Calculated properties

Formula  Space group  Method  V/N [Å^3/atom]  experiment
LuScN2  R-3m  DFT (r2SCAN)  12  -
AlInLi<sub>2</sub>TeSe<sub>3</sub>  Pc, No. 7  r²SCAN+rVV10  26  -
cristobalite-type BAsO4  I-4  DFT (r2SCAN)  11  volume 11.26 Å³/atom (diffraction)
Co<sub>5</sub>Si<sub>3</sub>  P6<sub>3</sub>/mcm, No. 193  DFT (r2SCAN)  11  -